First-principles data

Calculations on NiV [Cmmm] with PBEsol yield a lowest zone-centre optic mode frequency (negative when imaginary) of -52.84 1/cm.
With PET-MAD-S 1.6 (machine-learned potential), we obtain for SnAlV<sub>4</sub>C<sub>2</sub> [P-6m2] an elastic modulus C<sub>44</sub> of 117.5 GPa, a polycrystalline Poisson's ratio ν (Hill average) of 0.212, a longitudinal acoustic velocity (polycrystalline average) of 6.933 km s⁻¹, a transverse acoustic velocity v<sub>T</sub> in polycrystalline form of 4.191 km s⁻¹ and a Debye temperature derived from elastic moduli of 591.8 K.
Calculations on NaYRuH6 [F-43m] with PBEsol yield a lowest zone-centre optic mode frequency (negative when imaginary) of 174.5 1/cm, a relative permittivity ε<sub>r</sub> (electronic contribution, averaged over directions) of 5.539, a n<sub>avg</sub> (long-wavelength limit, mean over directions) of 2.354 and an optical birefringence (extraordinary minus ordinary) of 0.000.
Calculations on PbAg<sub>2</sub>SrGe [Imm2] with AM05 (remark: doubtful: it includes the strain energy of another functional's geometry) yield an E<sub>f</sub> of -0.24 eV/atom.
Calculations on WZr<sub>2</sub>Si<sub>6</sub> [C222] (at the lattice parameters of Ta<sub>2</sub>WSi<sub>6</sub>) with r2SCAN (remark: without LO-TO splitting) yield a top zone-centre optical mode of 453 1/cm.
With r2SCAN, we obtain for AgNi<sub>4</sub>Zr [F-43m] (under biaxial strain of +2.4% in the (001) plane) an e-ph resistivity at 300 K (I ∥ ab) of 13.93 μΩ cm, a phonon-induced electrical resistivity in the c direction at 300 K of 12.77 μΩ cm, a total EPC strength λ of 0.144 and an electron mean free path (EMFP) at 300 K of 9.687 nm.
Calculations on ordered Cd<sub>0.5</sub>Hg<sub>0.25</sub>Zn<sub>0.25</sub>S [R3m] (uniaxial [1-100] strain of +2%) with PET-OMat-S (machine-learned potential) yield a strain energy of 1.587 meV per atom and a uniaxial stress σ (positive in tension) of 1.036 GPa.
Calculations on zircon-type lutetium orthovanadate [I4<sub>1</sub>/amd] (at 6 gigapascals) with r2SCAN (remark: without LO-TO splitting) yield a top zone-centre optical mode of 955 1/cm. Measurements on LuVO4 (I41/amd) at ambient pressure find a highest zone-centre phonon of 900 cm⁻¹ (single crystal, polarized micro-Raman spectroscopy).
With PBEsol, we obtain for NaInW2O8 [P-3m1] an E<sub>f</sub> of -2.04 eV/atom.
Calculations on Ti2V3C4 [C2/m] with r2SCAN yield a mean density of states in a window of roughly ±0.2 eV centred on E<sub>F</sub> of 0.413 states/eV per atom.
Calculations on Rh<sub>2</sub>Nb [Fd-3m] with r2SCAN yield a volume of 15.4 A^3/atom.
With MACE-MPA-0 (machine-learned potential), we obtain for SnAu<sub>4</sub>Mg [F-43m] a K<sub>0</sub> of 84 GPa.